First-principles data

a test of r2SCAN+U's magnetic order (no splitting calculated) run on xieite (iron chromite) finished: average altermagnetic splitting ⟨ΔE⟩ from HSE06 = 0.000 eV
r2SCAN+rVV10 run on Bi2SrO6 (space group P-31m) finished: ρ = 7.03 g/cc, energy above the convex hull of competing phases = 33 meV per atom, cohesion energy = 4.23 eV atom⁻¹
r2SCAN+rVV10 run on Ba2HfZrTe6 (space group Pmc21) finished: formation enthalpy = -1.5 eV atom⁻¹
r2SCAN+U run on Ca4Mn3PtO12 (space group P21/c) finished: magnetic moment = 0.1 μB per atom
GGA-PBE run on silicon (space group C2/c) finished: ρ = 2.61 g/cc, energy above the convex hull of competing phases = 224 meV per atom, cohesion energy = 4.33 eV atom⁻¹, DOS at EF = 0.22 per eV per atom [measured: Si (Fd-3m): density 2.33 g/cm³ (bulk), cohesive energy 446 kJ/mol (0 K)]
DD-r2SCANH with spin-orbit coupling run on NbNa2RbO4 (space group I-42m) finished: calculated bandgap = 7.8 eV
r²SCAN run on Sr2Ag3Bi3S8 (space group R-3m) finished: magnetic moment = 0.0 μB per atom
GGA-PBE run on ScAgO2 (space group P63/mmc) finished: cell volume per atom = 14 Å³/atom
r2SCAN+rVV10 run on Rb2GeBr6 (space group Fm-3m) finished: ρ = 4.29 g/cc, energy above the convex hull of competing phases = -4 meV per atom, cohesion energy = 2.88 eV atom⁻¹
r2SCAN+U run on MoOF (space group Pmn21) finished: formation enthalpy = -2.3 eV atom⁻¹
r2SCAN+rVV10 run on Ta2NS2 (space group R-3m) finished: cell volume per atom = 15 Å³/atom
PBEsol against the same mixture run on Sc4N2S3 (space group C2/m), compare: mixture finished: formation energy with respect to competing phases (PBEsol) = 53 meV per atom
r2SCAN+rVV10 run on CuAgTl2Te2 (space group P21/m) finished: calculated bandgap = 0.5 eV
r2SCAN+U run on Co4CaO5 (space group R-3m) finished: magnetic moment = 0.0 μB per atom
GGA-PBE run on Eu3O4Br (space group Cmcm) finished: formation enthalpy = -2.7 eV atom⁻¹ [measured: formation enthalpy -2500 kJ/mol (give or take 0.028, at 298 K, from vapour pressures by Knudsen effusion)]
r²SCAN run on In2Y4O (space group I4/mmm) finished: B0 = 72 GPa
HSE06 run on Ag2KBr3 (space group P-4m2) finished: calculated smallest direct band-gap energy Eg,dir = 3.07 eV
r²SCAN run on CsRbCN2 (space group P-3m1) finished: magnetic moment = 0.0 μB per atom
r2SCAN+D4 run on SCl5PO (space group P-1) finished: cell volume per atom = 26 Å³/atom
r²SCAN run on Zn3Pt2Ca (space group Cmcm) finished: cell volume per atom = 19 Å³/atom
r2SCAN+rVV10 run on cubic perovskite cesium magnesium fluoride finished: magnetic moment = 0.0 μB per atom
r2SCAN+rVV10 run on ScTlF4 (space group P4/mbm) finished: calculated bandgap = 4.8 eV
HSE06 run on 3R-niobium disulfide finished: calculated bandgap = 0.0 eV [measured: NbS2 (2H, P63/mmc): band gap 0 eV (a metal, no gap)]
r2SCAN+D4 run on SbPO3F2 (space group P1) finished: ρ = 3.83 g/cc
r²SCAN run on ordered CoI0.5Cl1.5 (space group C2) finished: formation enthalpy = -0.8 eV atom⁻¹
HSEsol run on Ga2ZnSiN4 (space group I-4) finished: magnetic moment = 0.0 μB per atom
AFQMC on cohesion (against r2SCAN) run on zinc-blende BeS (space group F-43m) finished: auxiliary-field quantum Monte Carlo correction to the cohesive energy = -0.01 eV atom⁻¹
HSE06 run on rutile-type beryllium fluoride finished: calculated smallest direct band-gap energy Eg,dir = 11.58 eV, ρ = 3.38 g/cc, energy above the convex hull of competing phases = 320 meV per atom [measured: BeF2 (amorphous): density 1.98 g/cm³]
GGA-PBE run on Mg2CaBN3 (space group P4/mmm) finished: magnetic moment = 0.0 μB per atom
r²SCAN run on Ni2BO6C (space group P2/c) finished: site magnetic moment (max.) = 1.53 μB, μ_0M_s = 0.41 T, absolute value of the spin polarization at EF = 100 %, energy advantage of parallel spin alignment over the best alternative arrangement = 9.1 meV per magnetic atom
the RPA on formation and cohesion (on PBEsol's orbitals) run on zirconium tin carbide MAX phase (space group P63/mmc) finished: cohesive energy in the random-phase approximation = 6.42 eV atom⁻¹
BEEF-vdW against the same mixture run on IrTh2Cl2 (space group P-3m1), compare: mixture finished: ΔE vs. competing-phase mixture (BEEF-vdW) = -24 meV per atom